Simulation summary

calcium acetylide in I4/mmm, tetragonal was studied in HSE06 hybrid DFT, where its theoretical minimum vertical gap between the valence and conduction bands equals 3.79 eV. Within CAM-B3LYP, Cs$_2$ZnSn$_3$Se$_8$ in P2$_1$2$_1$2$_1$, orthorhombic (structure from r2SCAN with the rVV10 vdW correction) is found to have a theoretical minimum vertical gap between the valence and conduction bands of 4.50 eV. In experiments on it, the band gap is 2.12 eV (orthorhombic). Within mBJ, K$_3$SmGa$_3$B$_{12}$S$_{12}$I in P6$_3$22, hexagonal (r2SCAN-optimized structure) (remark: 4f levels left out) is found to have a theoretical minimum vertical gap between the valence and conduction bands of 3.30 eV. In experiments on K3SmGa3B12S12I (P6322), the optical gap is 2.35 eV (diffuse reflectance). Within evGW0, orthorhombic lithium gallium sulfide (r2SCAN-optimized structure) is found to have a theoretical minimum vertical gap between the valence and conduction bands of 5.13 eV. In experiments on LiGaS2 (Pna21), the optical gap is 4.02 eV (at 80 K, from a Tauc plot of absorption, on a single crystal).